First-principles data

With r2SCAN+U, we obtain for Ba3NiNb2O9 (space group P-3m1) a net moment of 0.00 μB per atom. Measurements on it find a saturation moment per atom of 0.1467 μB (polycrystal, in a saturating field, 1.4 K, high-field DC magnetization). Calculations on monoclinic V₂GdO₄ (space group C2, monoclinic) with r2SCAN+U yield a net moment of 0.00 μB per atom. Calculations on trigonal NiTa₂S₄ (space group P3̄m1, trigonal) with r2SCAN+rVV10 yield a net moment of 0.00 μB per atom. Calculations on VWO4 (space group Cmmm) with DFT-r2SCAN yield a net moment of 0.37 μB per atom. Calculations on hexagonal AlCoY₃S₇ (space group P6₃, hexagonal) with DFT-r2SCAN yield a net moment of 0.00 μB per atom. With DFT-r2SCAN, we obtain for rhombohedral NiFeP₂O₈ (space group R3, rhombohedral) a net moment of 0.50 μB per atom. With r2SCAN+rVV10, we obtain for Na2PaBr6 (space group P42/mnm) a net moment of 0.11 μB per atom. Calculations on monoclinic VFeCl₆ (space group C2/c, monoclinic) with r2SCAN+U+rVV10 yield a net moment of 0.00 μB per atom. Calculations on RuNbO4 (space group I41md) with DFT-r2SCAN yield a net moment of 0.17 μB per atom. Calculations on monoclinic PdS₂O₇ (space group P2₁/c, monoclinic) with DFT-r2SCAN yield a net moment of 0.00 μB per atom. With r2SCAN+U, we obtain for Ca3CoRhO6 (space group P-1) a net moment of 0.00 μB per atom. In experiments on Ca3CoRhO6 (R-3c), the saturation moment per atom is 0.3636 μB (in a saturating field, field-induced saturation magnetisation). With DFT-r2SCAN, we obtain for monoclinic Cu₃PdNi₄ (space group P2/c, monoclinic) a net moment of 0.34 μB per atom. Calculations on rhombohedral NpB₂C (space group R3̄m, rhombohedral) with DFT-r2SCAN yield a net moment of 0.00 μB per atom. Calculations on tetragonal TaCo₂LaBa₂O₈ (space group P4/mmm, tetragonal) with DFT-r2SCAN yield a net moment of 0.00 μB per atom. With DFT-r2SCAN, we obtain for TiNiBe4 (space group F-43m) a net moment of 0.33 μB per atom. Calculations on hcp Co (space group P63/mmc) with DFT-r2SCAN yield a net moment of 1.75 μB per atom. When it is measured, the saturation moment per atom is 1.715 μB (single crystal, Magnetic balance from -183 degC up). With DFT-r2SCAN, we obtain for monoclinic BaSbF₆ (space group C2/m, monoclinic) a net moment of 0.00 μB per atom. Calculations on Magnéli phase V₆O₁₁ with DFT-r2SCAN yield a net moment of 0.47 μB per atom. With DFT-r2SCAN, we obtain for YbB2 (space group P6/mmm) a net moment of 0.00 μB per atom. With r2SCAN+U, we obtain for Sr3CoIrO6 (space group C2/c) a net moment of 0.36 μB per atom. With r2SCAN+rVV10, we obtain for tetragonal Sc₂Ba₂P₂O (space group I4/mmm, tetragonal) a net moment of 0.10 μB per atom. With DFT-r2SCAN, we obtain for L12 Ni₃Fe a net moment of 1.33 μB per atom. When it is measured, the saturation moment per atom is 1.22 μB (single crystal, 300 K, atomically ordered, volume magnetization). With r2SCAN+U, we obtain for La2NiO4 (space group Cmce) a net moment of 0.00 μB per atom. With r2SCAN+U, we obtain for LaCrO3 (space group Pnma) a net moment of 0.00 μB per atom. Calculations on Ni2FeO2(BO3) (space group Pbam) with r2SCAN+U yield a net moment of 0.33 μB per atom. Calculations on trigonal Cr₅S₆ with DFT-r2SCAN yield a net moment of 0.31 μB per atom. Experimentally, it has a saturation moment per atom of 0.05 μB (ordered NiAs type, maximum value, in ferrimagnetic state above 158 K). With r2SCAN+U, we obtain for tetragonal MoSrO₃ (space group P4/mmm, tetragonal) a net moment of 0.00 μB per atom. Calculations on monoclinic CrGeSe₃ (space group P2₁/m, monoclinic) with r2SCAN+rVV10 yield a net moment of 0.00 μB per atom. With r2SCAN+U, we obtain for tetragonal CrBa₃O₅ (space group I4/mcm, tetragonal) a net moment of 0.00 μB per atom. With DFT-r2SCAN, we obtain for trigonal Ga₂MnMo₃C₂ (space group P3m1, trigonal) a net moment of 0.28 μB per atom. Calculations on monoclinic NiSeO₃ (space group C2/m, monoclinic) with r2SCAN+U+rVV10 yield a net moment of 0.00 μB per atom. Calculations on 1T-CrTe₂ with r2SCAN+rVV10 yield a net moment of 0.85 μB per atom. As measured, CrTe2 (P-3m1) has a saturation moment per atom of 0.5667 μB.